Relaxed structures from a DFT study of vanadium (V, which isn't a vacancy) on Si's site in ZrSiO4 (I41/amd)

They can include metastable forms and reference structures, such as a clean host or a free molecule. Learned potentials proposed many of the starting structures, and made any amorphous part.

A periodic cell (O168Si41VZr42, charge +1), relaxed in r2SCAN with forces of up to 0.10 eV/Å left:
252
Lattice="-13.2452 0 5.988 -6.6226 -13.2452 0 3.3113 3.3113 14.9701" pbc="T T T"
O -4.536 -8.271 0.32
Si -3.31 -4.967 0.746
O -6.628 -12.873 1.134
O -6.626 -10.305 1.134
O -9.935 -12.806 1.83
O -3.314 -6.186 1.819
O -3.306 -3.748 1.82
V -6.626 -11.589 2.245
Zr -3.312 -1.659 2.246
Si -6.621 -4.938 2.251
O -7.841 -8.278 2.661
O -5.407 -8.277 2.661
O -1.216 -1.655 2.662
O -5.401 -1.647 2.674
O -12.061 -11.589 3.323
O -7.84 -4.959 3.319
O -5.402 -4.958 3.319
O -7.908 -11.589 3.357
Si -6.624 -8.282 3.738
Zr -9.933 -4.968 3.742
Zr -3.31 -4.966 3.743
Si -6.622 -1.653 3.745
Zr -10.025 -11.589 3.765
O -9.94 -9.502 4.171
O -9.932 -7.062 4.165
O -3.316 -7.061 4.164
O -9.93 -2.875 4.166
O -3.306 -2.871 4.165
O -3.316 -0.431 4.171
O -13.252 -9.51 4.815
O -6.623 -9.522 4.794
O -13.247 -7.074 4.814
O -6.623 -7.069 4.817
O -6.621 -2.874 4.816
O -6.626 -0.433 4.819
O 0.001 -0.412 4.796
Si -9.935 -8.279 5.241
Zr -13.244 -4.999 5.229
Zr -6.623 -4.966 5.239
Si -9.933 -1.656 5.238
Si -3.31 -1.655 5.241
Zr -13.275 -11.596 5.252
Zr -6.622 -11.59 5.311
O -17.811 -11.59 5.685
O -15.36 -11.591 5.666
O -11.17 -11.589 5.673
O -8.725 -11.587 5.672
O -11.156 -4.972 5.663
O -8.715 -4.97 5.662
O -4.531 -4.966 5.661
O -2.091 -4.964 5.661
O -15.341 -8.286 6.313
O -11.155 -8.281 6.313
O -8.711 -8.284 6.309
O -4.535 -8.285 6.308
O -11.156 -1.663 6.309
O -8.716 -1.652 6.315
O -4.53 -1.657 6.313
O -2.086 -1.649 6.309
Si -16.573 -11.59 6.744
Si -9.943 -11.588 6.745
Zr -13.246 -8.29 6.738
Zr -6.624 -8.268 6.74
Si -9.934 -4.97 6.735
Si -3.311 -4.965 6.733
Zr -13.243 -1.747 6.715
Zr -6.621 -1.661 6.738
O -13.247 -10.377 7.164
O -6.62 -10.375 7.167
O -13.247 -6.208 7.161
O -6.623 -6.187 7.159
O -13.244 -3.781 7.159
O -6.625 -3.75 7.158
O -6.624 0.432 7.164
O 0.004 0.442 7.167
O -16.565 -10.373 7.819
O -9.936 -10.368 7.813
O -9.933 -6.189 7.808
O -3.313 -6.185 7.804
O -9.937 -3.749 7.807
O -3.31 -3.745 7.807
O -9.941 0.438 7.819
O -3.313 0.436 7.811
Si -13.221 -11.595 8.234
Zr -16.554 -8.274 8.233
Zr -9.936 -8.277 8.235
Zr -3.311 -8.277 8.226
Si -13.245 -4.997 8.239
Si -6.623 -4.967 8.233
Zr -9.929 -1.661 8.235
Zr -3.311 -1.654 8.233
Si 0.007 1.656 8.251
O -12.028 -1.656 8.649
O -14.466 -8.288 8.66
O -12.027 -8.286 8.659
O -7.841 -8.279 8.655
O -5.404 -8.279 8.655
O -7.841 -1.655 8.66
O -5.403 -1.655 8.657
O -1.216 -1.653 8.655
O -18.588 -11.591 9.345
O -14.437 -11.592 9.312
O -12.009 -11.591 9.308
O -14.465 -4.977 9.306
O -12.025 -4.977 9.307
O -7.843 -4.967 9.305
O -5.404 -4.967 9.303
O -1.215 1.656 9.312
O 1.23 1.657 9.31
Si -13.246 -8.284 9.733
Si -6.623 -8.279 9.73
Zr -9.932 -4.967 9.73
Zr -3.312 -4.96 9.724
Si -13.244 -1.653 9.728
Si -6.62 -1.654 9.732
Si 0.002 -1.655 9.73
Zr -3.301 1.658 9.732
Zr -16.469 -11.591 9.755
O -3.315 -7.055 10.146
O -16.553 -9.502 10.158
O -9.931 -9.496 10.157
O -9.935 -7.058 10.154
O -9.937 -2.872 10.153
O -3.31 -2.87 10.152
O -9.927 -0.433 10.159
O -3.306 -0.431 10.153
O -13.243 -9.503 10.806
O -6.621 -9.497 10.804
O -13.246 -7.062 10.803
O -6.623 -7.059 10.803
O -13.244 -2.866 10.805
O -6.621 -2.873 10.804
O -6.619 -0.433 10.804
O 0.005 -0.435 10.803
Si -16.557 -8.278 11.227
Si -9.936 -8.275 11.227
Si -3.318 -8.277 11.206
Zr -13.244 -4.97 11.227
Zr -6.623 -4.964 11.225
Si -9.932 -1.656 11.229
Si -3.309 -1.65 11.225
Zr -6.593 1.655 11.241
Zr 0.009 1.654 11.233
O -4.532 -4.957 11.645
O -2.091 -4.958 11.646
O 2.097 1.647 11.65
O -17.763 -11.592 11.662
O -15.319 -11.591 11.66
O -11.153 -4.965 11.651
O -8.713 -4.966 11.65
O -4.516 1.663 11.655
O -2.08 1.664 11.655
O -15.339 -8.277 12.3
O -11.153 -8.275 12.302
O -8.715 -8.274 12.3
O -4.531 -8.278 12.291
O -8.713 -1.657 12.301
O -11.156 -1.649 12.298
O -4.528 -1.646 12.299
O -2.09 -1.647 12.299
Zr -13.246 -8.278 12.725
Zr -6.636 -8.277 12.72
Si -9.933 -4.965 12.722
Si -3.312 -4.954 12.713
Zr -13.243 -1.666 12.728
Zr -6.621 -1.657 12.724
Zr 0.002 -1.657 12.723
Si -9.921 1.654 12.733
Si -3.297 1.669 12.727
O -13.245 -6.185 13.146
O -13.244 -3.747 13.147
O -6.622 -3.748 13.146
O 0.003 0.437 13.149
O -13.235 -10.37 13.152
O -6.61 -10.366 13.153
O -6.616 -6.19 13.15
O -6.61 0.437 13.151
O -16.546 -10.37 13.799
O -9.924 -10.359 13.799
O -9.931 -6.184 13.796
O -3.313 -6.174 13.785
O -9.934 -3.746 13.795
O -3.31 -3.73 13.788
O -9.922 0.434 13.802
O -3.302 0.449 13.797
Zr -3.319 -8.277 14.149
Zr -9.937 -8.271 14.222
Si -13.245 -4.968 14.22
Si -6.623 -4.966 14.219
Zr -9.93 -1.659 14.222
Zr -3.309 -1.625 14.21
Si -6.613 1.656 14.225
Si 0.004 1.656 14.222
O -14.467 -8.278 14.643
O -12.027 -8.275 14.648
O -7.834 -8.276 14.644
O -12.024 -1.655 14.643
O -7.837 -1.657 14.645
O -5.397 -1.653 14.646
O -1.219 -1.652 14.645
O -5.382 -8.277 14.666
O -14.465 -4.966 15.291
O -12.026 -4.967 15.293
O -7.839 -4.969 15.295
O -5.399 -4.961 15.289
O 1.227 1.648 15.292
O -7.834 1.654 15.295
O -5.396 1.658 15.298
O -1.213 1.663 15.297
Si -13.249 -8.278 15.718
Si -6.622 -8.277 15.723
Zr -9.935 -4.965 15.715
Zr -3.312 -4.875 15.695
Si -6.618 -1.655 15.718
Zr -9.923 1.649 15.719
Zr -3.307 1.668 15.722
O -16.558 -9.502 16.137
O -9.942 -9.492 16.144
O -9.943 -7.055 16.143
O -9.932 -2.879 16.14
O -3.309 -2.842 16.141
O -9.931 -0.441 16.144
O -3.308 -0.415 16.144
O -13.252 -9.497 16.793
O -13.254 -7.06 16.792
O -6.625 -7.061 16.8
O -13.246 -2.874 16.79
O -6.615 -2.875 16.79
O -6.621 -0.437 16.792
Si -9.963 -8.274 17.211
Zr -13.246 -4.966 17.213
Zr -6.627 -4.962 17.215
Si -9.932 -1.662 17.214
Zr -6.617 1.654 17.216
O -11.156 -4.975 17.639
O -8.716 -4.976 17.641
O -8.709 1.646 17.637
O -4.529 1.662 17.644
O -15.35 -8.278 18.279
O -11.175 -8.278 18.29
O -11.151 -1.666 18.287
O -8.713 -1.668 18.287
Zr -13.252 -8.278 18.708
Si -9.937 -4.981 18.71
Si -9.928 1.643 18.706
O -13.257 -6.192 19.14
O -13.243 -3.749 19.135
O -6.631 2.879 19.141
O -9.929 0.418 19.778
O -9.931 2.863 19.776
Si -13.247 -4.968 20.207
O -12.022 -1.659 20.633

A periodic cell (O168Si41VZr42, charge -1, atomic moments summing to 1.8 μB), relaxed in r2SCAN:
252
Lattice="-13.2452 0 5.988 -6.6226 -13.2452 0 3.3113 3.3113 14.9701" pbc="T T T"
O -4.522 -8.255 0.31
Si -3.309 -4.967 0.749
O -6.625 -12.892 0.967
O -6.624 -10.287 0.964
O -9.918 -12.811 1.826
O -3.309 -6.187 1.821
O -3.311 -3.746 1.82
V -6.627 -11.588 2.245
Si -6.621 -4.962 2.242
Zr -3.298 -1.646 2.246
O -7.843 -8.294 2.665
O -5.402 -8.293 2.665
O -5.396 -1.654 2.67
O -1.22 -1.64 2.666
O -12.041 -11.589 3.326
O -7.84 -4.962 3.316
O -5.401 -4.961 3.315
O -7.927 -11.588 3.526
Si -6.622 -8.281 3.736
Zr -9.931 -4.97 3.74
Zr -3.311 -4.966 3.737
Si -6.615 -1.655 3.743
Zr -9.931 -11.589 3.802
O -9.956 -9.488 4.181
O -9.929 -7.053 4.173
O -3.316 -7.051 4.171
O -9.921 -2.88 4.159
O -3.306 -2.882 4.17
O -3.333 -0.445 4.18
O -13.246 -9.501 4.817
O -6.623 -9.477 4.837
O -13.242 -7.064 4.814
O -6.623 -7.05 4.802
O -6.617 -2.876 4.813
O 0 -0.456 4.837
O -6.621 -0.438 4.819
Zr -13.255 -11.591 5.241
Si -9.938 -8.27 5.248
Zr -13.243 -4.978 5.245
Zr -6.622 -4.968 5.235
Si -9.925 -1.661 5.233
Si -3.315 -1.664 5.245
Zr -6.625 -11.589 5.269
O -17.76 -11.59 5.642
O -15.334 -11.59 5.678
O -11.179 -11.587 5.695
O -11.151 -4.968 5.663
O -8.713 -4.963 5.664
O -4.532 -4.965 5.662
O -2.09 -4.966 5.663
O -8.733 -11.587 5.759
O -15.332 -8.282 6.308
O -11.157 -8.269 6.323
O -8.721 -8.273 6.323
O -4.525 -8.275 6.321
O -11.143 -1.678 6.299
O -8.708 -1.653 6.308
O -4.533 -1.666 6.32
O -2.098 -1.659 6.32
Si -16.564 -11.589 6.744
Zr -13.247 -8.284 6.741
Zr -6.624 -8.281 6.732
Si -9.933 -4.963 6.737
Si -3.311 -4.966 6.731
Zr -13.244 -1.651 6.681
Zr -6.624 -1.657 6.74
Si -9.968 -11.586 6.778
O -13.248 -10.371 7.17
O -6.628 -10.359 7.182
O -13.246 -6.2 7.165
O -6.628 -6.188 7.154
O -13.244 -3.764 7.156
O -6.628 -3.748 7.157
O -6.625 0.433 7.17
O -0.004 0.427 7.182
O -16.576 -10.368 7.813
O -9.974 -10.364 7.847
O -9.935 -6.182 7.811
O -3.31 -6.185 7.802
O -9.933 -3.744 7.81
O -3.313 -3.747 7.804
O -9.952 0.435 7.813
O -3.352 0.437 7.845
Si -13.248 -11.591 8.242
Zr -16.568 -8.287 8.233
Zr -9.936 -8.274 8.245
Zr -3.311 -8.278 8.238
Si -13.245 -4.974 8.23
Si -6.628 -4.969 8.225
Zr -3.313 -1.652 8.239
Zr -9.944 -1.645 8.233
Si -0.003 1.656 8.239
O -14.469 -8.28 8.66
O -12.027 -8.277 8.667
O -7.845 -8.274 8.662
O -5.403 -8.275 8.66
O -7.846 -1.658 8.657
O -5.406 -1.658 8.662
O -1.221 -1.659 8.658
O -12.024 -1.64 8.654
O -14.458 -11.59 9.316
O -12.027 -11.589 9.316
O -14.464 -4.974 9.304
O -12.026 -4.975 9.305
O -7.845 -4.968 9.301
O -5.406 -4.969 9.291
O -1.223 1.655 9.312
O 1.222 1.656 9.302
O -18.57 -11.59 9.512
Si -13.251 -8.279 9.733
Si -6.624 -8.278 9.73
Zr -9.936 -4.964 9.728
Zr -3.311 -4.96 9.709
Si -13.245 -1.652 9.724
Si -6.628 -1.655 9.73
Si 0.001 -1.656 9.726
Zr -3.315 1.66 9.75
Zr -16.567 -11.589 9.788
O -3.311 -7.054 10.147
O -3.312 -2.865 10.145
O -16.537 -9.488 10.168
O -9.931 -9.493 10.171
O -9.934 -7.054 10.16
O -9.938 -2.882 10.159
O -9.912 -0.445 10.167
O -3.31 -0.431 10.165
O -13.245 -9.495 10.809
O -6.626 -9.499 10.8
O -13.249 -7.059 10.804
O -6.626 -7.057 10.8
O -13.244 -2.883 10.789
O -6.63 -2.875 10.8
O -6.623 -0.438 10.805
O -0.001 -0.438 10.799
Si -16.553 -8.269 11.233
Si -9.932 -8.271 11.236
Si -3.313 -8.274 11.221
Zr -13.245 -4.965 11.223
Zr -6.624 -4.967 11.217
Si -9.93 -1.663 11.233
Si -3.31 -1.654 11.228
Zr -6.62 1.656 11.226
Zr 0.002 1.655 11.221
O -8.716 -4.967 11.65
O -4.533 -4.925 11.613
O -2.089 -4.925 11.613
O 2.092 1.611 11.623
O -17.76 -11.591 11.745
O -15.313 -11.591 11.68
O -11.155 -4.969 11.652
O -4.529 1.659 11.66
O -2.09 1.657 11.659
O -15.334 -8.268 12.307
O -11.153 -8.271 12.305
O -8.712 -8.271 12.307
O -4.542 -8.273 12.278
O -11.146 -1.66 12.309
O -8.711 -1.666 12.307
O -4.531 -1.653 12.297
O -2.089 -1.654 12.297
Zr -13.244 -8.277 12.727
Zr -6.62 -8.278 12.729
Si -9.934 -4.97 12.723
Si -3.311 -4.933 12.681
Zr -13.245 -1.652 12.719
Zr -6.621 -1.657 12.724
Zr 0.002 -1.657 12.72
Si -3.308 1.659 12.73
Si -9.901 1.654 12.762
O -6.623 -10.376 13.141
O -13.238 -6.186 13.145
O -6.626 -6.181 13.139
O -13.239 -3.746 13.142
O -6.63 -3.747 13.14
O -0.007 0.432 13.142
O -13.231 -10.368 13.154
O -6.61 0.434 13.152
O -3.312 -6.168 13.701
O -16.514 -10.369 13.827
O -9.932 -10.366 13.799
O -9.934 -6.189 13.796
O -9.932 -3.752 13.796
O -3.31 -3.723 13.766
O -9.891 0.43 13.827
O -3.309 0.438 13.798
Zr -9.932 -8.277 14.227
Zr -3.313 -8.278 14.191
Si -13.239 -4.965 14.214
Si -6.629 -4.964 14.215
Zr -9.931 -1.664 14.228
Zr -3.308 -1.65 14.225
Si -6.61 1.655 14.222
Si -0.004 1.651 14.215
O -14.462 -8.275 14.647
O -12.025 -8.277 14.648
O -5.425 -8.278 14.624
O -12.023 -1.66 14.646
O -7.837 -1.667 14.648
O -5.401 -1.658 14.643
O -1.216 -1.651 14.644
O -7.851 -8.278 14.661
O -14.461 -4.965 15.279
O -12.022 -4.965 15.29
O -7.847 -4.973 15.289
O -5.412 -4.946 15.281
O 1.212 1.632 15.282
O -7.826 1.653 15.294
O -5.391 1.654 15.295
O -1.223 1.661 15.289
Si -13.245 -8.278 15.721
Si -6.62 -8.279 15.726
Zr -9.931 -4.973 15.719
Zr -3.311 -4.972 15.659
Si -6.617 -1.663 15.719
Zr -9.925 1.647 15.719
Zr -3.304 1.66 15.724
O -16.557 -9.499 16.146
O -9.941 -9.496 16.148
O -9.942 -7.06 16.147
O -9.931 -2.887 16.143
O -3.309 -2.86 16.135
O -9.932 -0.454 16.143
O -3.309 -0.424 16.146
O -13.243 -9.5 16.788
O -13.244 -7.055 16.787
O -6.608 -7.058 16.796
O -13.242 -2.875 16.786
O -6.619 -2.881 16.793
O -6.615 -0.441 16.787
Si -9.942 -8.278 17.223
Zr -13.242 -4.966 17.206
Zr -6.611 -4.979 17.217
Si -9.931 -1.669 17.217
Zr -6.614 1.653 17.209
O -11.15 -4.97 17.639
O -8.711 -4.97 17.639
O -8.707 1.611 17.61
O -4.524 1.657 17.642
O -15.329 -8.274 18.265
O -11.168 -8.278 18.289
O -11.153 -1.67 18.286
O -8.71 -1.671 18.286
Zr -13.253 -8.279 18.718
Si -9.93 -4.972 18.712
Si -9.931 1.619 18.677
O -13.243 -6.18 19.127
O -13.235 -3.746 19.128
O -6.619 2.868 19.128
O -9.932 2.857 19.693
O -9.932 0.408 19.759
Si -13.238 -4.963 20.203
O -12.025 -1.661 20.632

A periodic cell (O168Si41VZr42, charge -2, atomic moments summing to 2.6 μB), relaxed in r2SCAN:
252
Lattice="-13.2452 0 5.988 -6.6226 -13.2452 0 3.3113 3.3113 14.9701" pbc="T T T"
O -4.516 -8.252 0.306
Si -3.309 -4.967 0.747
O -6.621 -12.892 0.9
O -6.616 -10.286 0.896
O -9.909 -12.814 1.827
O -3.308 -6.186 1.819
O -3.31 -3.746 1.818
V -6.636 -11.586 2.245
Si -6.62 -4.967 2.239
Zr -3.293 -1.641 2.245
O -7.845 -8.304 2.664
O -5.399 -8.3 2.664
O -5.394 -1.654 2.671
O -1.222 -1.631 2.665
O -12.043 -11.59 3.331
O -7.839 -4.963 3.315
O -5.401 -4.961 3.313
O -7.932 -11.589 3.596
Si -6.622 -8.29 3.731
Zr -9.931 -4.973 3.737
Zr -3.311 -4.966 3.732
Si -6.612 -1.656 3.744
Zr -9.904 -11.59 3.82
O -9.959 -9.482 4.187
O -9.926 -7.051 4.175
O -3.318 -7.046 4.173
O -9.917 -2.883 4.156
O -3.304 -2.885 4.173
O -3.336 -0.451 4.184
O -13.248 -9.499 4.82
O -13.241 -7.064 4.816
O -6.623 -7.048 4.79
O -6.615 -2.877 4.812
O -6.622 -0.44 4.82
O -6.623 -9.461 4.856
O 0 -0.469 4.854
Zr -13.252 -11.591 5.242
Zr -13.242 -4.973 5.248
Zr -6.623 -4.97 5.23
Si -9.921 -1.662 5.229
Si -3.317 -1.667 5.248
Zr -6.628 -11.588 5.263
Si -9.94 -8.267 5.251
O -17.743 -11.589 5.622
O -15.331 -11.59 5.686
O -11.19 -11.586 5.711
O -11.149 -4.97 5.662
O -8.713 -4.963 5.663
O -4.533 -4.964 5.66
O -2.089 -4.965 5.661
O -8.743 -11.585 5.809
O -15.329 -8.283 6.306
O -11.16 -8.264 6.325
O -8.726 -8.269 6.329
O -4.522 -8.271 6.326
O -11.137 -1.681 6.294
O -8.705 -1.651 6.304
O -4.536 -1.668 6.321
O -2.102 -1.661 6.325
Si -16.572 -11.588 6.746
Zr -13.249 -8.285 6.743
Zr -6.625 -8.283 6.732
Si -9.932 -4.96 6.736
Si -3.312 -4.965 6.727
Zr -6.627 -1.653 6.741
Zr -13.243 -1.619 6.666
Si -9.989 -11.584 6.8
O -6.63 -6.187 7.148
O -13.251 -10.368 7.174
O -6.632 -10.353 7.196
O -13.246 -6.201 7.166
O -13.244 -3.765 7.151
O -6.631 -3.747 7.154
O -6.628 0.433 7.174
O -0.008 0.422 7.195
O -16.584 -10.364 7.812
O -9.937 -6.178 7.812
O -3.308 -6.182 7.8
O -9.932 -3.742 7.809
O -3.315 -3.747 7.801
O -9.962 0.434 7.812
O -9.998 -10.359 7.865
O -3.376 0.436 7.862
Si -13.256 -11.59 8.245
Zr -16.572 -8.291 8.233
Zr -9.938 -8.272 8.248
Zr -3.31 -8.278 8.241
Si -13.245 -4.97 8.227
Si -6.631 -4.969 8.22
Zr -9.949 -1.638 8.232
Zr -3.316 -1.648 8.242
Si -0.007 1.657 8.241
O -14.471 -8.277 8.661
O -12.03 -8.273 8.67
O -7.849 -8.271 8.665
O -5.402 -8.273 8.662
O -7.85 -1.659 8.656
O -5.411 -1.66 8.662
O -1.224 -1.66 8.659
O -12.022 -1.633 8.652
O -14.462 -11.589 9.32
O -12.034 -11.587 9.321
O -14.464 -4.973 9.302
O -12.026 -4.975 9.303
O -7.846 -4.969 9.298
O -5.408 -4.97 9.283
O -1.228 1.656 9.315
O 1.223 1.657 9.3
O -18.573 -11.585 9.575
Si -13.254 -8.276 9.734
Si -6.624 -8.277 9.73
Zr -9.937 -4.959 9.727
Zr -3.31 -4.955 9.703
Si -6.633 -1.655 9.73
Si 0 -1.657 9.724
Si -13.244 -1.643 9.719
Zr -16.601 -11.588 9.8
Zr -9.947 -11.584 9.755
O -3.309 -7.05 10.143
O -3.313 -2.859 10.14
O -16.535 -9.481 10.171
O -9.93 -9.489 10.179
O -9.934 -7.051 10.162
O -9.941 -2.883 10.161
O -9.912 -0.45 10.171
O -3.311 -0.429 10.171
O -13.245 -9.491 10.812
O -6.627 -9.5 10.797
O -13.251 -7.056 10.805
O -6.627 -7.054 10.796
O -13.245 -2.884 10.778
O -6.635 -2.876 10.798
O -6.624 -0.44 10.806
O -0.003 -0.44 10.797
Zr -13.251 -11.59 11.221
Si -16.552 -8.265 11.235
Si -9.93 -8.266 11.241
Si -3.311 -8.272 11.219
Zr -13.245 -4.961 11.219
Zr -6.625 -4.966 11.215
Si -9.929 -1.665 11.235
Si -3.31 -1.654 11.23
Zr 0 1.654 11.217
O -8.718 -4.967 11.648
O -4.536 -4.903 11.594
O -2.086 -4.904 11.595
O -15.306 -11.59 11.693
O -11.155 -4.97 11.652
O -4.531 1.661 11.663
O -2.093 1.657 11.661
O -17.757 -11.592 11.791
O -15.332 -8.263 12.308
O -11.153 -8.268 12.307
O -8.712 -8.268 12.313
O -4.546 -8.271 12.264
O -11.143 -1.663 12.314
O -8.709 -1.668 12.308
O -4.533 -1.654 12.295
O -2.087 -1.656 12.295
Zr -13.242 -8.276 12.728
Zr -6.615 -8.277 12.729
Si -9.934 -4.971 12.723
Si -3.311 -4.917 12.66
Zr -6.62 -1.657 12.724
Zr 0.003 -1.657 12.718
Zr -13.245 -1.648 12.718
Si -3.31 1.657 12.733
Si -9.887 1.653 12.778
O -6.625 -10.379 13.135
O -13.234 -6.186 13.144
O -6.628 -6.177 13.133
O -13.237 -3.746 13.136
O -6.632 -3.745 13.138
O -0.009 0.431 13.14
O -13.226 -10.366 13.154
O -6.607 0.432 13.152
O -3.311 -6.162 13.651
O -16.493 -10.367 13.84
O -9.932 -10.366 13.801
O -9.934 -6.19 13.796
O -9.931 -3.756 13.797
O -3.31 -3.715 13.751
O -9.87 0.426 13.842
O -3.308 0.436 13.8
Zr -9.928 -8.278 14.232
Zr -3.309 -8.277 14.197
Si -13.235 -4.963 14.21
Si -6.631 -4.964 14.212
Zr -9.93 -1.667 14.23
Zr -3.308 -1.657 14.228
Si -6.604 1.655 14.219
Si -0.006 1.651 14.212
O -14.459 -8.272 14.647
O -12.023 -8.276 14.649
O -5.436 -8.278 14.608
O -12.021 -1.661 14.648
O -7.835 -1.672 14.649
O -5.401 -1.659 14.642
O -1.214 -1.65 14.642
O -7.851 -8.279 14.672
O -14.459 -4.964 15.271
O -12.02 -4.965 15.287
O -7.849 -4.977 15.287
O -5.416 -4.945 15.277
O 1.208 1.63 15.277
O -7.817 1.654 15.293
O -5.386 1.653 15.293
O -1.224 1.663 15.286
Zr -3.311 -5.004 15.643
Si -13.242 -8.278 15.721
Si -6.61 -8.279 15.731
Zr -9.927 -4.975 15.721
Si -6.616 -1.668 15.719
Zr -9.92 1.642 15.718
Zr -3.301 1.658 15.726
O -16.556 -9.501 16.147
O -9.942 -7.061 16.149
O -9.93 -2.892 16.144
O -3.308 -2.86 16.131
O -9.931 -0.462 16.144
O -3.308 -0.424 16.148
O -9.941 -9.498 16.151
O -13.241 -9.503 16.785
O -13.242 -7.053 16.784
O -6.599 -7.057 16.798
O -13.239 -2.876 16.783
O -6.617 -2.884 16.793
O -6.611 -0.446 16.786
Si -9.938 -8.28 17.228
Zr -13.24 -4.965 17.203
Zr -6.606 -4.985 17.217
Si -9.93 -1.675 17.219
Zr -6.61 1.65 17.205
O -11.146 -4.97 17.639
O -8.709 -4.971 17.641
O -11.155 1.589 17.596
O -8.704 1.588 17.595
O -4.52 1.655 17.642
O -15.321 -8.272 18.251
O -11.167 -8.278 18.291
O -11.153 -1.675 18.285
O -8.708 -1.676 18.285
Zr -13.252 -8.279 18.717
Si -9.927 -4.971 18.713
Si -9.93 1.602 18.659
O -13.239 -6.176 19.121
O -13.232 -3.744 19.125
O -6.616 2.864 19.121
O -9.93 2.851 19.645
O -9.931 0.398 19.746
Si -13.233 -4.962 20.2
O -12.025 -1.663 20.63
